Simulation summary

| formula | symmetry | system | method | remark | result | measured |
|---|---|---|---|---|---|---|
| rhombohedral ordered Zr0.2Ti0.8N | R-3m | - | r2SCAN+SOC | - | density of states within about 0.2 eV of the Fermi level 0.406 states/eV per atom | - |
| MnCl2 | P-3m1 | on the lattice of NiCl2 | rev-vdW-DF2 | - | mean distance to the nearest neighbour 2.471 Å; mean distance from the Mn site to its 6 nearest neighbours 2.471 Å | - |
| ZnGeN2 | Ima2 | at 5 GPa | vdW-DF-cx | - | density of states within about 0.2 eV of the Fermi level 0.114 states/eV per atom | - |
| tetragonal TiZrPb2O6 | P4mm | uniaxial strain ∥ [110]: -3% | PET-MAD-S 1.6 (machine-learned potential) | - | volume 13.6 Å³/atom | - |
| alpha-Ti | - | - | DFT-PBEsol | without LO-TO splitting | highest zone-center phonon 192 cm-1 | - |
| cubic perovskite AlLaO3 | - | - | PBE+D3(BJ) | - | volume 10.9 Å³/atom | volume 11.11 Å³/atom (diffraction) |
| PbRu3O8 | Cmmm | -1% biaxial strain in the (001) plane | DFT-r2SCAN | - | density of states within about 0.4 eV of the Fermi level 0.571 states/eV per atom | - |
| tetragonal InNi2La2 | P4/mbm | - | LAK | - | calculated band gap 0.00 eV | band gap 0 eV (tetragonal Mo2FeB2 type, metallic, no gap) |
| trigonal ordered Ga0.5Al0.5N | P3m1 | P3m1 site ordering, fraction of unlike pairs = 17% | DFT-PBEsol | - | formation energy -1.07 eV/atom | - |
| monoclinic HgMnSe2 | Cm | - | DFT-PBE | - | lattice constant a 7.353 Å; lattice constant b 4.307 Å; lattice constant c 7.381 Å; density 6.225 g/cm³; mean distance to the nearest neighbour 2.567 Å; β of the conventional cell 109.3 ° | - |
| trigonal WSSe | P3m1 | - | HSE06@PBE | - | calculated smallest direct gap 1.763 eV | WSSe (alloy, P63/mmc): optical gap 1.77 eV (1 layer, micro-photoluminescence peak) |
| monoclinic ordered W0.5Mo0.5 | P2/m | +3% biaxial strain in (001), no Poisson relaxation | DFT (LDA) | - | density of states within about 0.2 eV of the Fermi level 0.557 states/eV per atom | - |
| tetragonal WO2Cl | P4/mmm | - | DFT (LDA) | doubtful: the k-mesh, or the interpolation on it, may be too coarse | lattice constant c 4.768 Å; shortest distance from Cl to its first shell of neighbours 2.384 Å; longest distance from Cl to its first shell of neighbours 2.384 Å | - |
| rock-salt InSe | - | - | PBE+D3(BJ) | - | calculated band gap 0.00 eV | InSe (phase not stated): band gap 1.3 eV (298 K, direct, bulk) |
| cubic ZrNiCe2O6 | Fm-3m | - | DFT-HSE06 | - | largest spin moment on one atom 1.689 μB | - |
| tetragonal Ta2CdLi2O7 | I4/mmm | - | DFT-r2SCAN | - | density 7.130 g/cm³; mean distance to the nearest neighbour 2.025 Å; lattice constant a 3.930 Å; lattice constant c 18.10 Å; mean distance from the Cd site to its 12 nearest neighbours 2.723 Å | - |
| TaNbCN | Pmm2 | - | DFT-PBEsol | - | density of states within about 0.2 eV of the Fermi level 0.528 states/eV per atom | - |
| hexagonal VCrAs2Cl2 | P-6m2 | ε = +1% along [11-20], all other strain components zero | rev-vdW-DF2 | doubtful | magnetic moment 0.07 μB/atom | - |
| hexagonal ordered InSe0.75S0.25 | P-6m2 | - | HSE06@PBE | - | calculated band gap 1.00 eV | - |
| Li2TaNbO6 | C2/c | - | DFT-PBEsol | - | energy relative to the C2 order -0.184 meV/atom | - |
| h-BN | P63/mmc | +2% uniaxial strain along [1-100] | GFN1-xTB (tight binding) | - | lowest optical phonon at the zone centre (negative if imaginary) 18.25 cm⁻¹ | - |
| MgZnO2 | P3m1 | +0.75% uniaxial strain along [0001] | rigid-ion Morse (force field) | - | volume 11.9 Å³/atom | - |
| orthorhombic ordered Hf0.25Zr0.75O2 | C222 | - | DFT-r2SCAN | - | volume 14.2 Å³/atom | - |
| tetragonal PbAgLiN2 | P-4m2 | - | DFT-PBE | - | bulk modulus 69 GPa | - |
| trigonal SiH | P-3m1 | (0001) plane strained biaxially by -2% | DFT-r2SCAN | doubtful | hole mass (harmonic mean over directions) 0.277 m_e | - |
| tetragonal Ga8PdLu2 | P4/mmm | - | PW91 | - | density of states within about 0.4 eV of the Fermi level 0.342 states/eV per atom | - |
| tetragonal Sn2AuAgNi4 | P4/mmm | (001) plane strained biaxially by +1.5% | DFT-PBEsol | - | density of states within about 0.2 eV of the Fermi level 0.581 states/eV per atom | - |
| cubic TaWV2 | Fm-3m | - | DFT-r2SCAN | - | formation energy -0.02 eV/atom | - |
| trigonal ordered Sn0.5Si0.5C | P3m1 | - | DFT-r2SCAN | - | electron effective mass 0.41 m_e | - |
| HfZrS4 | P-3m1 | -0.8% uniaxial strain along [1-100] | PBE+D3(BJ) | - | volume 21.5 Å³/atom | - |
| monoclinic MnSb2S4 | - | (001) plane strained biaxially by -0.75% | DFT-r2SCAN | - | largest spin moment on one atom 4.385 μB | - |
| LuMn2Sb2 | P-3m1 | - | DFT-PBE | - | magnetic moment 0.00 μB/atom | - |